First-principles data

Mn2AlSi in P4/mmm
functional: HISS
calculated energy gap: 0.00 eV

Pb2SeTe in #59
functional: DFT-r2SCAN
lattice parameter a: 4.482 Å
b-axis length: 6.394 Å
c: 8.978 Å

monoclinic lanthanum vanadate, phosphorus substituting for vanadium, 25% P substitution
functional: DFT-HSE06
calculated largest Eg near the Fermi energy: 5.196 eV
calculated energy gap between occupied and unoccupied states: 5.196 eV
expt.: LaVO4 (P21/c): optical gap 3.4 eV (roughly, from a Tauc plot that assumes an indirect gap, at room temperature, by diffuse reflectance, on a polycrystal)

Sn3Si2 in #160
functional: DFT-PBEsol
enthalpy of formation: 0.13 eV per atom

HfZr3S4Se4 in #143, antimony substituting for sulfur (next to 1 Hf and 2 Zr), site fraction 1/12
functional: DFT-PBEsol
remark: doubtful: it includes the strain energy of another functional's geometry
substitution energy: 3.05 eV

Ca2AuGa in Amm2
functional: TM
remark: doubtful: it includes the strain energy of another functional's geometry
enthalpy of formation: -0.51 eV per atom

VCoSi in P63mc
functional: DFT-HSE06
remark: doubtful: it includes the strain energy of another functional's geometry
enthalpy of formation: -0.38 eV per atom

Hf3ZrO in #221, sulfur substituting for oxygen, site fraction 1/8
functional: r²SCAN+D3(BJ)-ATM
substitution energy: 2.87 eV

SnGeTe2 in Cmcm
functional: r²SCAN+rVV10
calculated energy gap: 0.00 eV

Rh3Sn(100) surface in #139, 7.9 Å slab
functional: WC
remark: doubtful: it includes the strain energy of another functional's geometry
surface formation energy: 2.01 J/m2

TaWCo4(10-10) surface in #186, 12.1 Å slab
functional: DFT-PBEsol
surface formation energy: 3.25 J/m2

Hf2NiC(001) surface in #63, 10.1 Å slab
functional: vdW-DF3-opt2
remark: doubtful: it includes the strain energy of another functional's geometry
surface formation energy: 2.77 J/m2